Computed values

| Formula | Symmetry | System | Functional | Result | observed |
|---|---|---|---|---|---|
| NdCu3Ga4O12 (neodymium copper gallium oxide) | #204 | - | r2SCAN+U | formation energy -1.79 eV per atom | - |
| CdIn7 intermetallic | #225 | - | r2SCAN meta-GGA | net magnetization 0.00 μ_B/atom | - |
| Y4HgTe3 (yttrium mercury telluride) | #166 | - | r2SCAN+rVV10 | shear modulus 29 GPa; E-modulus 76 GPa | - |
| Mg3CdSe4 (magnesium cadmium selenide) | #215 | - | AMSET without the carriers' screening of phonons (r2SCAN's bands fitted to HSE06's, with spin-orbit coupling) | AMSET-calculated hole mobility μh at 600 K 5 cm2/V·s; peak thermoelectric power factor (PF) for holes calculated with AMSET at 600 K 7.6 μW/(cm K²); thermoelectric power from AMSET for 10¹⁹ holes/cm³ at 600 K 481 μV/K; peak p-type ZT at 600 K with an assumed lattice thermal conductivity 0.34; μh (AMSET, 600 K, second-best axis) 5 cm2/V·s; intrinsic hole–polar-phonon scattering rate at 600 K 272.1 per ps | - |
| Sc5GeTe5 | C2/m | (20-1) surface | r2SCAN+rVV10 | surface energy γ 0.65 J m⁻² | - |
| Cu2CdSnSeS3 | Cm | - | r2SCAN meta-GGA | formation energy -0.51 eV per atom | - |
| PS2 | P21 | - | r2SCAN+rVV10 | formation energy -0.12 eV per atom | - |
| Hf3MoZn2 intermetallic | #164 | - | r2SCAN meta-GGA | shear modulus 58 GPa; E-modulus 153 GPa | - |
| Ni3AgN (nickel silver nitride) | #221 | - | r2SCAN meta-GGA | calculated bandgap energy 0.00 eV | - |
| Sc2SnSb (scandium tin antimonide) | #166 | - | r2SCAN meta-GGA | formation energy -0.79 eV per atom | - |
| MgZnO2 (magnesium zinc oxide) | #156 | - | DD-RSH-CAM with spin-orbit coupling | calculated bandgap energy 5.42 eV | Mg0.5Zn0.5O (alloy): band gap = 4.5 eV (film) |
| Ba2LaRh intermetallic | #129 | - | r2SCAN+rVV10 | average volume per atom 42.4 Å3/atom | - |
| CsTaB2O6 | #31 | - | r2SCAN meta-GGA | formation energy -2.79 eV per atom | - |
| Y3CuSnSe7 (yttrium copper tin selenide) | #173 | - | r2SCAN+rVV10 | calculated bandgap energy 1.39 eV | - |
| CdZn2O3 (cadmium zinc oxide) | #9 | - | B3LYP | total (electronic + ionic) dielectric constant 9.5 | - |
| CaLaFeMoO6 | #7 | - | r2SCANh | max. atomic moment 3.88 Bohr magnetons; magnetization 0.29 T | - |
| Sb3AsTe3 | R-3m | - | r2SCAN+rVV10 | bulk modulus B0 36 GPa | - |
| Ag2MgGeO4 | I-4 | - | QSGW with the vertex | quasiparticle band gap from QSGW including vertex corrections 3.31 eV; Eg^dir (QSGW + vertex) 3.50 eV | - |
| Mg3V2O8 (magnesium vanadium oxide) | #12 | - | r2SCAN+rVV10 | formation energy -2.75 eV per atom | - |
| Zr2Fe2Ni5 intermetallic | #12 | (0 1 0) surface plane | r2SCAN meta-GGA | surface energy γ 2.39 J m⁻² | - |
| YAu8Al4 intermetallic | #139 | - | r2SCAN meta-GGA | crystallographic density Dx 12.86 g/cc; energy relative to competing phases 19 meV per atom; cohesive energy 4.03 eV per atom; electronic density of states at the Fermi level N(EF) 0.36 per eV per atom | - |
| WMn3B4 | Pm | - | phonons alone in PBEsol, with the spins held in order, at 300 K | electron MFP for e-ph scattering ℓe-ph(300 K) 4.1 nm; resistivity due to electron-phonon scattering at room temperature 31.73 uOhm cm | - |
| Sr3(BO3)P(11-20) slab | #194 | - | r2SCAN meta-GGA | surface energy γ 0.85 J m⁻² | - |
| SrLaMnNbO6 | #7 | - | r2SCAN meta-GGA | max. atomic moment 4.13 Bohr magnetons; magnetization 0.00 T; energy of the lowest non-ferromagnetic order relative to the ferromagnetic state -12 meV per magnetic atom | - |
| Ti3PdC2 | P63/mmc | - | r2SCAN with the coupling to phonons | r2SCAN electronic specific heat coefficient γ, including any spin-orbit correction 17.27 mJ/(mol K²) | - |
| wolframite NiWO4 | - | - | r2SCAN+U | phonon mean free path at 50% cumulative lattice thermal conductivity at room temperature (BTE, r2SCAN+U) 37.9 nm; relative weight of four-phonon processes in the scattering of heat-conducting phonons at room temperature (r2SCAN+U Boltzmann transport) 3.5 %; enhancement of lattice thermal conductivity by isotopic purification at room temperature (r2SCAN+U) 0.9 % | - |
| NiRh2Te2 (nickel rhodium telluride) | #72 | - | r2SCAN meta-GGA | bulk modulus B0 139 GPa | - |
| calcite LuBO3 | - | - | r2SCAN meta-GGA | average volume per atom 11.3 Å3/atom | volume = 11.31 Å³/atom (diffraction) |
| 3R-AgInO2 | - | - | r2SCANh, of the electrons alone, at long wavelengths | refractive index anisotropy (Δn) 0.070; refraction index 2.177 | - |
| CdSnSbP | #9 | - | HSE06 hybrid DFT | calculated minimum direct energy gap 0.59 eV | - |
| HfTaTc2 | Fm-3m | (331) surface | r2SCAN meta-GGA | vacuum work function 4.08 eV | - |
| Ca3ZnTe4 (calcium zinc telluride) | #215 | - | r2SCAN meta-GGA | ε∞ (r2SCAN) 4.72 | - |